Simulation summary

Calculations on NaLaZr2O6 in P4/mmm (at 16 GPa) with r2SCAN yield a calculated smallest direct gap of 3.980 eV. Calculations on a 2D slab of ordered WSe1.5Te0.5 (+0.75% uniaxial strain in its plane, at right angles to a shortest lattice vector) with PBE yield a calculated smallest direct gap of 1.370 eV. With GW (G0W0 from PBE), we obtain for Ga2YBN4 in P3m1 a calculated smallest direct gap of 2.531 eV. With PBE, we obtain for Li2TaNbO6 in R-3 (+0.8% uniaxial strain along [0001]) a calculated smallest direct gap of 3.187 eV. With vdW-DF-cx, we obtain for wurtzite ZnSe in P63mc (+3% biaxial strain in the (0001) plane, other dimensions held) a calculated smallest direct gap of 1.106 eV. In the lab, unstrained ZnSe (wurtzite, P63mc) shows a band gap of 2.83 eV (300 K). Calculations on SiC3 in Imm2 (+3% uniaxial strain along [100]) with HSE06@PBE yield a calculated smallest direct gap of 2.203 eV. Calculations on BaS in Fm-3m (on the lattice of PbS) with r2SCAN yield a calculated smallest direct gap of 2.040 eV. Measurements on unstrained BaS (phase not stated) find a smallest direct gap of 3.94 eV (2 K, at X). With HSE06@PBE, we obtain for ordered Zn0.5Hg0.5S0.5Se0.5 in R3m a calculated smallest direct gap of 1.209 eV. Calculations on ordered AgTa0.5Nb0.5O3 in Cm with HSE06@PBE yield a calculated smallest direct gap of 3.658 eV. With GW (G0W0 from PBE), we obtain for GeSi5C6 in P3m1 (at 6 GPa) a calculated smallest direct gap of 4.035 eV. Calculations on Cs2NaInCl6 in Fm-3m with HSE06@PBE yield a calculated smallest direct gap of 4.560 eV. Measurements on it find an optical gap of 4.9 eV (powder, UV-vis absorption). Calculations on ordered Cs0.5Rb0.5SrI3 in P4/mmm (at 4 GPa) with PBE yield a calculated smallest direct gap of 3.880 eV. Calculations on bismuth telluride in R-3m (+2% biaxial strain in the (0001) plane) with HSE06@PBE yield a calculated smallest direct gap of 0.421 eV. As measured, unstrained Bi2Te3 (R-3m) has a smallest direct gap of 0.18 eV. Calculations on Si2GeO6 in C222 (+2% biaxial strain in the (001) plane) with HSE06@PBE yield a calculated smallest direct gap of 6.417 eV. With B3LYP, we obtain for BaSrZrTiO6 in F-43m a calculated smallest direct gap of 4.229 eV. Calculations on Zn2MgO3 in Cm (+2% uniaxial strain along [010]) with HSE06@PBE yield a calculated smallest direct gap of 3.110 eV. Experiment gives Zn2MgO3 (alloy, P63mc) a band gap of 3.99 eV (film, optical transmission).